Simulation summary

* cubic Ti6Al2O (Fm-3m): QSGW with the vertex Eg (QSGW with vertex corrections) 0.00 eV
* monoclinic TiGeTe4 (P2/m): r2SCAN+rVV10 ΔEf -0.36 eV/atom
* C14 FeBe2(20-21) surface (P63/mmc): r²SCAN γ_surf 2.91 J m-2
* orthorhombic CaMgGe (Pnma): G0W0 with spin-orbit coupling calculated band-gap energy 0.49 eV
* Hf2Ni7 (C2/m), (26-1) surface, no spin: r²SCAN γ_surf 2.49 J m-2
* arsenopyrite-type rhodium diantimonide: r²SCAN cell volume per atom 22.2 Å^3/atom; vs experimental value: volume = 21.58 Å³/atom (diffraction)
* tetragonal Hf3Au4 (I4/mmm): r²SCAN modulus of rigidity (G) 66 GPa, Young's modulus (Y) 175 GPa
* CsBiSiS4 (P21/c): r2SCAN+rVV10 net magnetic moment μ 0.00 μB/atom